Task: estimate the SCAN0 result for SrBiO₃ (space group No. 146).
Answer: computed widest gap near the Fermi level 3.751 eV and computed gap between filled and empty levels 3.751 eV

Task: estimate the DFT (r2SCAN) result for rubidium hydrogen selenate (RbHSeO₄) (space group No. 1).
Answer: computed widest gap near the Fermi level 4.655 eV and computed gap between filled and empty levels 4.655 eV

Task: estimate the hybrid DFT (HSE06) result for Se_Bi in Sr₂ZnNBi (space group No. 11) (1 of 6 replaced).
Answer: computed widest gap near the Fermi level 0.537 eV and computed gap between filled and empty levels 0.000 eV

Q: What does B3PW91 give for neutral Ga_In (site 3 of 3) in In₃Ga₅Sb₈ (space group No. 25) (32-atom simulation cell)?
A: The computed widest gap near the Fermi level is 0.394 eV and the computed gap between filled and empty levels is 0.394 eV.

Q: What does hybrid DFT (HSE06) give for Bi substituting for Te in a sheet of ScTeI (1 in 12)?
A: The computed widest gap near the Fermi level is 1.020 eV and the computed gap between filled and empty levels is 0.000 eV.

Task: estimate the M05 result for Ge3Si3N8 (space group P-6).
Answer: computed widest gap near the Fermi level 6.026 eV and computed gap between filled and empty levels 6.026 eV

Task: estimate the revM06 result for Sc₃GaN₄ (space group No. 65).
Answer: computed widest gap near the Fermi level 3.338 eV and computed gap between filled and empty levels 3.338 eV

Q: What does HISS+SOC give for Pb₂SnSe₃ (space group No. 10)?
A: The computed widest gap near the Fermi level is 0.237 eV and the computed gap between filled and empty levels is 0.237 eV.
Measurements on Pb2SnSe3 (alloy, Fm-3m) find a band gap of 0.1 eV (film, doped, 2 K, infrared Landau-level magneto-spectroscopy).